{"compound": "Sc6InN7", "space_group": "Immm, #71", "system": "uniaxial strain ε = -3% along [010]", "method": "DFT (PBE)", "remark": "doubtful: the gap is so narrow that the bands may be inverted", "hole mass (harmonic mean over directions) [m_e]": 0.416}
{"compound": "HfTi2Nb3N6", "space_group": "C2/m, #12", "method": "SevenNet-0 (machine-learned potential)", "lowest optical phonon at the zone centre (negative if imaginary) [cm⁻¹]": 31.20}
{"compound": "NiF2", "system": "two-dimensional (2D) nanosheet", "method": "PW91+U", "lowest optical phonon at the zone centre (negative if imaginary) [cm⁻¹]": 290.9}
{"compound": "Li2CdMn3O8", "space_group": "R-3m, #166", "system": "(11-20) in-plane biaxial strain of +3%", "method": "HSE03", "largest spin moment on one atom [μB]": 2.757}
{"compound": "WSSe", "space_group": "P-3m1, #164", "method": "rev-vdW-DF2", "density [g/cm³]": 8.353, "mean distance to the nearest neighbour [Å]": 2.462, "lattice constant a [Å]": 3.239, "lattice constant c [Å]": 12.90, "mean distance from the W site to its 6 nearest neighbours [Å]": 2.482}
{"compound": "NiCuAl", "space_group": "P3m1, #156", "system": "(10-10) in-plane biaxial strain of +1.2%", "method": "DFT (PBE)", "volume [Å³ per atom]": 12.7}
{"compound": "AsTaF8", "space_group": "Cmmm, #65", "system": "with the lattice vectors of SbTaF8", "method": "DFT (PBE)", "computed band gap [eV]": 2.48}
{"compound": "InAlSbAs", "space_group": "Pmm2, #25", "method": "HSE06@PBE", "computed band gap [eV]": 0.78}
{"compound": "Cs2LiSbBr6", "space_group": "Amm2, #38", "method": "DFT-LDA", "computed smallest direct gap [eV]": 0.499}
{"compound": "Bi4O4Cl3Br", "space_group": "Amm2, #38", "system": "(001)-plane biaxial strain: +3%, cell clamped out of plane", "method": "vdW-DF2", "computed band gap [eV]": 2.14}
{"compound": "NiAl", "space_group": "C2/m, #12", "system": "(010) in-plane biaxial strain of -2%", "method": "EAM (force field)", "volume [Å³ per atom]": 12.0, "measured": "unstrained NiAl (Pm-3m): volume 11.96 Å³/atom (diffraction)"}
{"compound": "MgZnSi2O6", "space_group": "C2/c, #15", "method": "SevenNet-0 (machine-learned potential)", "volume [Å³ per atom]": 14.4}
{"compound": "Ga2Cu", "space_group": "Fm-3m", "method": "DFT (PBEsol)", "volume [Å³ per atom]": 15.8, "measured": "Ga2Cu (P4/mmm): volume 15.59 Å³/atom (diffraction)"}
{"compound": "MgZnO2", "space_group": "Fd-3m, #227", "method": "HSE06@PBE", "computed band gap [eV]": 4.87, "measured": "Mg0.5Zn0.5O (alloy): band gap 4.5 eV (film)"}
{"compound": "Ba2BiNbO6", "space_group": "P4/mmm", "method": "DFT (PBEsol)", "density of states within about 0.2 eV of the Fermi level [states/eV per atom]": 0.131}
{"compound": "W2SeTe3", "space_group": "P3m1", "system": "at 1.5 GPa", "method": "PBE+D3(BJ)", "volume [Å³ per atom]": 22.5}
{"compound": "TiSnSe4", "system": "sheet, -0.75% biaxial strain in its plane", "method": "DFT (PBEsol)", "density of states within about 0.2 eV of the Fermi level [states/eV per atom]": 0.216}
{"compound": "TaW2MoSe8", "space_group": "Pmm2, #25", "method": "GFN1-xTB (tight binding)", "bulk modulus [GPa]": 54}
{"compound": "MgZnF4", "space_group": "I4_1/amd, #141", "system": "at 2.5 gigapascals", "method": "DFT (PBE)", "volume [Å³ per atom]": 10.4}
{"compound": "InB3N4", "space_group": "Pmm2", "method": "PET-MAD-S 1.6 (machine-learned potential)", "remark": "doubtful: it includes the strain energy of another functional's geometry", "formation energy [eV per atom]": -0.17}
{"compound": "TaV5CN5", "space_group": "P3m1, #156", "method": "DFT (PBE)", "remark": "doubtful: it includes the strain energy of another functional's geometry", "formation energy [eV per atom]": -0.95}
{"compound": "BaSrTi2O6", "space_group": "Pmm2, #25", "method": "SCAN", "hole mass (harmonic mean over directions) [m_e]": 1.204}
{"compound": "Ti2Nb3Mo3", "space_group": "Pmm2", "system": "-1.2% biaxial strain in the (010) plane", "method": "PET-MAD-S 1.6 (machine-learned potential)", "energy relative to the unstrained cell [meV/atom]": 2.276, "mean in-plane stress, positive in tension [GPa]": -1.900}
{"compound": "In6TeSe3S2", "system": "sheet", "method": "HSE06@PBE", "remark": "doubtful", "electron affinity [eV]": 4.15}
{"compound": "SnO", "system": "two-dimensional (2D) nanosheet", "method": "r2SCAN meta-GGA", "ionization energy [eV]": 5.81}
{"compound": "PbSiGe2", "space_group": "P3m1, #156", "method": "DFT (PBE)", "density of states at the Fermi level [states/eV per atom]": 0.238, "mean Fermi velocity [10⁵ m/s]": 4.328}
{"compound": "WS3", "space_group": "P4/nmm, #129", "method": "SCAN", "remark": "doubtful: it includes the strain energy of another functional's geometry", "formation energy [eV per atom]": -0.07}
{"compound": "AlB7N8", "space_group": "Cm, #8", "system": "at 1 gigapascals", "method": "vdW-DF-C09", "remark": "doubtful", "hole mass (harmonic mean over directions) [m_e]": 1.069}
{"compound": "GeSi3C3Sn", "space_group": "C2, #5", "system": "(001) in-plane biaxial strain of +3%", "method": "DFT (PBEsol)", "volume [Å³ per atom]": 14.4}
{"compound": "willemite-II Si3N4", "system": "(001)-plane biaxial strain: -1.5%, cell clamped out of plane", "method": "PBE0", "computed smallest direct gap [eV]": 6.559, "measured": "unstrained Si3N4 (Fd-3m): band gap 5.05 eV"}
{"compound": "TaNbC", "space_group": "P3m1, #156", "method": "DFT (PBEsol)", "volume [Å³ per atom]": 13.7}
{"compound": "TaSi5C3Ge3", "space_group": "Pm, #6", "method": "PET-OMat-S (machine-learned potential)", "formation energy [eV per atom]": 0.31}